Calculated properties

| Compound | Space group | Functional | Elastic constant C33 [GPa] | Elastic constant C44 [GPa] | Elastic constant C66 [GPa] | lab value |
|---|---|---|---|---|---|---|
| rock-salt EuS | Fm-3m, no. 225 | AM05 | 156 | 30.1 | 30.1 | C44 27 GPa (ultrasonic velocity) |
| fayalite (Fe2SiO4) | - | MS2 | 344 | 114 | 91.3 | - |
| hexagonal TaB2 | - | BLYP | 348 | 166 | 207 | - |
| Ti4Ni2O | Fd-3m | BLYP | 244 | 60.3 | 60.3 | - |